First-principles data

At the DFT (r2SCAN) level, orthorhombic La₄PtNi₂Pd (space group Pmm2) shows a density of 8.360 g/cm³, a nearest-neighbor distance averaged over all atoms of 2.956 Å, a unit-cell parameter a of 3.945 Å, a b lattice parameter of 4.468 Å, a c of 10.98 Å and a mean nearest-neighbour (NN) distance of palladium for a coordination number of 9 of 3.024 Å.

At the MS-B86bl level, Ta substituting for Mo in SrMoO4 (space group P21/c) (1 in 4) shows a net magnetic moment of the simulation cell (spin only) of 1 μB and a maximum local spin moment of 0.644 μB.

According to PBEsol+U, GdSi (space group Pnma) has a magnetic moment of 3.66 μB per atom. When it is measured, the saturation moment per atom is 3.65 μB (single crystal, in a saturating field, 4.2 K, pulsed-field magnetization up to 40 T).

At the HSE12s level, the (10-10) surface of Ti2Pt3Cu3 (space group R32) (8.1 Å film) (remark: doubtful: it includes the strain energy of another functional's geometry) shows a surface formation energy of 1.93 J/m².

At the hybrid DFT (HSE06) level, monoclinic Ca₄SnGeTe₆ (space group C2/m) shows a density of 4.886 g/cm³, a nearest-neighbor distance averaged over all atoms of 3.109 Å, a unit-cell parameter a of 7.732 Å, a b lattice parameter of 13.46 Å, a c of 7.727 Å and a lattice parameter β (conventional cell) of 109.2 degrees.

At the AM05 level, Mn incorporated on the Pt sublattice (Mn_Pt) in B20 PtAl (space group P2₁3) (doped with 3.12% manganese) shows a density of electronic states g(E) within roughly 0.4 eV on either side of the Fermi level of 0.217 states/eV per atom, a spin polarization near E_F of -21.18 % and a maximum local spin moment of 3.237 μB.

According to LAK, tetragonal Sc₂Pd₂Pb (space group P4/mbm) (remark: doubtful: it includes the strain energy of another functional's geometry) has a formation energy from the elements of -0.65 eV/atom.

At the DFT (PBEsol) level, vanadium incorporated on the Hg sublattice (site 2 of 4) in orthorhombic Hg₈STe₇ (space group Fmm2) (1 of 16 replaced) (remark: doubtful: the moment doesn't fit the electron count, so bands are partly filled on this k-mesh) shows a theoretical HOMO-LUMO energy gap ΔE_HL of 0.000 eV.

At the MS0 level, tetragonal Cd₂SnGeP₄ (space group I-4) shows a hole eff. mass (directional harmonic avg.) of 0.203 m₀.

According to DFT (r2SCAN), a neutral Sn vacancy (V_Sn) (4-fold site) in rhombohedral Pd₆AuSn₁₂ (space group R-3) (38-atom simulation cell) has an average outward displacement of the defect's nearest neighbors of 0.105 Å and a maximum host-atom displacement of 0.266 Å.

According to DFT (r2SCAN), tetragonal Pt₂Ni₃(110) (space group I4/mmm) (3.8 Å thick layer) has a density of electronic states g(E) within roughly 0.2 eV on either side of the Fermi level of 1.260 states/eV per atom, a spin polarization near E_F of -60.44 % and a maximum local spin moment of 1.030 μB.

According to PBEsol+D3, orthorhombic silver gallium sulfide has a theoretical electronic band gap of 1.09 eV. In the lab, AgGaS2 (Pna21) shows a band gap of 2.7 eV (nanostructure, 295 K, optical absorption).